Computed values

Formula  Symmetry  Method  Volume [Å^3/atom]  expt.
LaGa2 intermetallic  P6/mmm, hexagonal  DFT-r2SCAN  23.9  volume 23.72 Å³/atom (293 K, diffraction)
thallium(I) orthovanadate  Imm2, orthorhombic  r2SCAN+rVV10  18.9  -